Calculated properties

Sn2SSe3 (space group P-3m1), -2% axial strain in the [1-100] direction by PBE+D3(BJ) -> volume 24.6 Å³/atom
AuAlCl2Br2 (space group Cm) by PBE+D3(BJ) -> volume 25.9 Å³/atom
Sn9C (space group Cm) by PBE -> volume 32.2 Å³/atom
TaW2Ti (space group Pmmm) by EAM (force field) -> volume 16.7 Å³/atom
TiSi3O8 (space group C2/m), +2.25% biaxial strain in the (010) plane by SevenNet-0+D3(BJ) (machine-learned potential) -> volume 8.8 Å³/atom
GaB5N3P3 (space group P-6m2), at 2 GPa by rev-vdW-DF2 -> volume 12.5 Å³/atom
La2NiZnSb4 (space group P-4m2) by SevenNet-0 (machine-learned potential) -> volume 25.3 Å³/atom
Cs2BaPbCl6 (space group P4/mmm) by PBE+D3 -> volume 39.7 Å³/atom
Ba2Hf2Bi3Br3 (space group P-6m2) by PBEsol -> volume 31.7 Å³/atom
Cd3S2Se (space group C2/m), biaxial ε∥ = -2.4%, (001) plane by PET-MAD-S 1.6 (machine-learned potential) -> volume 20.5 Å³/atom
CsNaMgSe2 (space group P-4m2) by LDA -> volume 30.5 Å³/atom
MnFeNi6 (space group P4/mmm), biaxial ε∥ = -0.5%, (001) plane by PBEsol -> volume 10.7 Å³/atom
Hf3TiC4 (space group Pmmm), biaxial ε∥ = +2%, (001) plane by PET-OMAD-S (machine-learned potential) -> volume 12.1 Å³/atom
Nb3AsP2 (space group Cm), Cm order with 25% unlike pairs by PBEsol -> volume 16.1 Å³/atom
CdMgAl4O8 (space group F-43m) by SevenNet-l3i5 (machine-learned potential) -> volume 10.4 Å³/atom
SnGeS4 (space group I-4), +0.8% uniaxial strain along [100] by PBEsol -> volume 25.6 Å³/atom
Pd4Se3S5 (space group R3), biaxial ε∥ = +1%, (10-10) plane by PET-OMat-S (machine-learned potential) -> volume 18.8 Å³/atom
SnSi4Ge5 (space group Imm2) by MACE-MPA-0 (machine-learned potential) -> volume 23.0 Å³/atom
ScInAl2N4 (space group P3m1) by PET-OMAD-S (machine-learned potential) -> volume 12.6 Å³/atom
PdSe2 (space group Pa-3) by rVV10 -> volume 21.2 Å³/atom; vs experiment: PdSe2 (Pbca): volume = 21.20 Å³/atom (diffraction)
LuScSi2O7 (space group C2) by PET-OMAD-S (machine-learned potential) -> volume 12.0 Å³/atom
GaAlO3 (space group R32), biaxial ε∥ = -1.2%, (11-20) plane by PBEsol -> volume 9.0 Å³/atom
NaTiNBr (space group R3m), biaxial ε∥ = +2%, (11-20) plane by CHGNet 0.3.0 (machine-learned potential) -> volume 16.8 Å³/atom
Ge3Si3N8 (space group P31c) by r2SCAN -> volume 11.3 Å³/atom